Simulation summary

* Ag2CuAsO4 (P1): r²SCAN computed energy band gap 0.32 eV
* monticellite (CaMgSiO4) (Pnma): GW (G0W0@r2SCAN) computed energy band gap 8.02 eV
* ZnBeGe2N4 (I-4), start: r²SCAN: GW (G0W0@r2SCAN) computed energy band gap 4.13 eV
* indium oxide hydroxide (Pmn2<sub>1</sub>, #31): HSE06+D3 computed energy band gap 3.71 eV [experiment: optical gap 3.7 eV (at an unstated temperature, by diffuse reflectance, on a powder)]
* orthorhombic BaCu<sub>2</sub>S<sub>2</sub>: an optimally tuned hybrid with spin-orbit coupling computed energy band gap 2.26 eV [experiment: band gap 2.3 eV (α)]
* Ag<sub>16</sub>In<sub>15</sub>GaSe<sub>16</sub>S<sub>16</sub> (C2, #5): HSEsol computed energy band gap 1.21 eV
* strontium zinc telluride SrZn<sub>4</sub>Te<sub>5</sub> (P3m1, #156): G0W0 with spin-orbit coupling computed energy band gap 1.74 eV
* BaCu<sub>2</sub>GeSe<sub>4</sub> (P3<sub>1</sub>21, #152): an optimally tuned hybrid with spin-orbit coupling computed energy band gap 2.00 eV [experiment: band gap 1.88 eV (powder)]
* scandium indium selenide ScIn<sub>3</sub>Se<sub>6</sub> (R3, #146): HSE computed energy band gap 1.23 eV
* X2 phase yttrium monosilicate: evGW0 computed energy band gap 7.59 eV [experiment: optical gap 6.69 eV (8 K)]
* rubidium lanthanum selenide RbLaSe<sub>2</sub> (R-3m, #166): r2SCAN+rVV10 computed energy band gap 2.59 eV
* Ba5Bi2O2 (Pnma): r²SCAN computed energy band gap 1.26 eV
* SrCa2O3 (P-3m1): HSE computed energy band gap 5.00 eV
* magnesium tin antimonide MgSn<sub>2</sub>Sb<sub>2</sub> (Cmc2<sub>1</sub>, #36): r2SCAN+rVV10 computed energy band gap 0.00 eV
* BeZnGe<sub>2</sub>As<sub>4</sub> (I-4, #82): HSE computed energy band gap 1.29 eV
* Ca8HoCr7F40 (P-1): r2SCAN+U (remark: 4f levels left out) computed energy band gap 3.31 eV